First-principles data

Task: estimate the RS-DDH result for Cs1 K3 S1 Se1 (No. 160).
Answer: theoretical electronic band gap 4.01 eV

Experimentally, Mg2 Si1 (Fm-3m) has a band gap of 0.77 eV (antifluorite, 0 K).
Task: estimate the r2SCAN0 result for Mg2 Si1 (No. 225).
Answer: theoretical electronic band gap 1.34 eV

Task: estimate the HSE06 result for Ga3P2As (I-4m2).
Answer: theoretical electronic band gap 2.17 eV

Q: What does HSE06 give for Si7 Sn1 (No. 115) (ε_biax = +2.4% in the (001) plane, all other strains zero)?
A: The theoretical electronic band gap is 0.87 eV.

Q: What does r2SCAN+SOC give for Mo2 V3 (No. 166) (-2.25% uniaxial deformation along [0001])?
A: The theoretical electronic band gap is 0.00 eV.

Q: What does HSE06 give for Cd2 K1 Mg2 P3 (No. 166) (lattice fixed to that of KMg2Cd2As3)?
A: The theoretical electronic band gap is 1.17 eV.

As measured, unstrained CuNbO3 (C2/m) has a band gap of 2.0 eV.
Q: What does r2SCANh give for CuNbO3 (C2/m) (+1% biaxial strain in the (001) plane)?
A: The theoretical electronic band gap is 1.95 eV.

Task: estimate the DSH result for I6 In1 Na2 Sb1 (No. 146).
Answer: theoretical electronic band gap 2.10 eV